DFT results

| Formula | Symmetry | Case | Method | Theoretical smallest direct gap [eV] | lab value |
|---|---|---|---|---|---|
| monoclinic NaSbS2 | C2/c | (001) surface, 11.3 Å film | PBEsol+D3 | 0.789 | NaSbS2 (alloy, Fm-3m): smallest direct gap = 2.0 eV (film, optical absorption) |
| Al3B2As5 | I-4m2 | (100) surface, thickness t = 3.7 Å | DFT-LDA | 1.474 | - |
| Zn3S2Se | P31m | (10-10) surface, thickness t = 17.3 Å | MS-B86bl | 2.441 | - |
| sodium palladium hydride Na2PdH4 | I4/mmm | (101) surface, thickness t = 12.3 Å | LAK | 2.915 | - |
| indium gallium selenide InGaSe3 | P21/m | 2D sheet, 1L | HSE06+D3(BJ) | 1.942 | - |
| LiCaAs | Pnma | (001) surface, 11.8 Å film | HISS | 1.417 | - |
| LuH2O2Cl | P21/m | (010) surface, thickness t = 5.2 Å | HSE12 | 6.258 | - |
| lead sulfite | P21/m | (010) surface, thickness t = 5.3 Å | HSE06@PBE | 4.468 | - |